compound & symmetry & case & method & remark & result & observed \\
\hline
Na3WO4Cl & P4/nmm & - & AM05 & - & a 7.573 angstrom; lattice constant c 5.384 angstrom & a = 7.518, c = 5.36 Å (293 K, diffraction) \\
sillenite Bi$_{12}$GeO$_{20}$ & - & on the r2SCAN structure & an optimally tuned hybrid with spin-orbit coupling & - & calculated smallest direct gap 3.80 eV & - \\
Na7Co2O6 & C2/c & - & revPBE & in its own antiferromagnetic order & net magnetization 0.0 μ_B/atom & - \\
WCeO$_{4}$Cl & Pc, monoclinic & - & MS2 & - & calculated smallest direct gap 0.74 eV & - \\